First-principles data

r²SCAN gives Pb4SnS3Se2 (Imm2) (remark: without LO-TO splitting) a highest-frequency Γ mode without LO–TO splitting of 223 cm^-1.
GGA-PBEsol predicts that Mn₅SbAs₄ (Immm) (remark: without LO-TO splitting) has a highest-frequency Γ mode without LO–TO splitting of 282 cm^-1.
r²SCAN+D3(BJ) gives WMo3S8 (P-6m2) (+1.12% shear strain between [1-100] and [0001]) (remark: without LO-TO splitting) a highest-frequency Γ mode without LO–TO splitting of 476 cm^-1.
r²SCAN gives trigonal barium disilicide (-1.2% strain applied along the [0001] axis) (remark: without LO-TO splitting) a highest-frequency Γ mode without LO–TO splitting of 402 cm^-1. Experimentally, BaSi2 (orthorhombic, Pnma) has a highest zone-centre phonon of 486 cm⁻¹ (film, Raman microscopy).